DFT results

Crystal, Symmetry, System, Functional, Remark, Result, lab value
tetragonal Rb₂ZnSnTe₄, #121, -1% uniaxial strain along [001], GLLB-SC, -, calculated direct band gap 1.994 eV, -
SrLiAs, P63/mmc, -, r2SCAN0, -, calculated direct band gap 2.889 eV, -
orthorhombic CIF₃ (iodotrifluoromethane), #36, -0.75% biaxial strain in the (010) plane, HSEsol, -, calculated direct band gap 4.636 eV, -
tetragonal Ca₃BeN₂O, #123, -, LAK, -, calculated direct band gap 1.937 eV, -
CaInBr3, R3m, on the lattice of CaInCl3, GW (G₀W₀@r2SCAN), -, calculated direct band gap 5.303 eV, -
chalcopyrite CuAlSe2, I-42d, -1% uniaxial strain along [001], DFT-LDA, -, calculated direct band gap 0.874 eV, "unstrained CuAlSe2 (chalcopyrite, I-42d): band gap = 2.7 eV (298 K)"
orthorhombic CdSnZn₂O₄, #25, -, DFT (PBEsol), doubtful: the gap is so narrow that the bands may be crossed or inverted, calculated direct band gap 1.129 eV, -
scheelite lutetium vanadate, -, -, HSE06 hybrid DFT, -, calculated direct band gap 4.136 eV; median energy of optical excitations 8.371 eV, LuVO4 (I41/amd): band gap = 3.79 eV (normal-incidence reflectance maximum)
triclinic SrSbVO₅, #2, -1% biaxial strain in the (100) plane, HSE06 hybrid DFT, -, calculated direct band gap 3.728 eV; energy relative to the unstrained structure 0.795 meV/atom; average in-plane stress (tensile positive) -0.679 GPa, -
cubic La₃Cu₃Bi₄, #220, -, PBEsol0, -, calculated direct band gap 1.232 eV, -
C6H11Cl3O2, P21/c, at 4 GPa, HSE06+D3, -, calculated direct band gap 7.396 eV, -
tetragonal Zn₅In₂Se₈, #119, -, HSE06 hybrid DFT, -, calculated direct band gap 1.905 eV, -
Ga5AlP2Sb4, C2, "-2.4% biaxial strain in the (001) plane, other dimensions held", r2SCAN meta-GGA, -, calculated direct band gap 0.977 eV, -
rhombohedral AsN₉, #148, on the lattice of SbN9, DSH, -, calculated direct band gap 6.081 eV, -
rock-salt yttrium(III) nitride, -, +1.5% uniaxial strain along [001], MS2, -, calculated direct band gap 0.792 eV, "unstrained YN (Fm-3m): smallest direct gap = 1.45 eV (powder, optical absorption edge)"
pyrite-type cobalt phosphosulphide, -, -, CAM-B3LYP, -, calculated direct band gap 5.229 eV, -
rhombohedral LiN₃ (lithium azide), #166, +1.12% shear strain between [0001] and [1-100], GW (G₀W₀@r2SCAN), -, calculated direct band gap 7.813 eV, -
C14H12N2S4, P-1, -, DFT-LDA, -, calculated direct band gap 0.611 eV, -
triclinic C₆Al₂Cl₁₀N₂S₄, #2, "+2% uniaxial strain along [001], other dimensions held", r2SCAN+D4, -, calculated direct band gap 0.925 eV, -
Te2SeSO8, Cm, -, GW (G₀W₀@r2SCAN), -, calculated direct band gap 4.806 eV, -
trigonal Ga₃Se₂S, #156, "+1.5% biaxial strain in the (0001) plane, other dimensions held", rev-vdW-DF2, -, calculated direct band gap 0.475 eV, -
triclinic C₁₀H₁₈Br₂N₄Te₂Sn, #2, -, r2SCAN+D3(BJ), -, calculated direct band gap 3.143 eV, -
Ca3Mg2Cu2As4, P-3m1, -, HSE06 hybrid DFT, -, calculated direct band gap 1.476 eV; median energy of optical excitations 4.171 eV, -
orthorhombic Ga₂AlPAs₂, #44, -1% biaxial strain in the (010) plane, DFT (PBEsol), -, calculated direct band gap 1.129 eV, -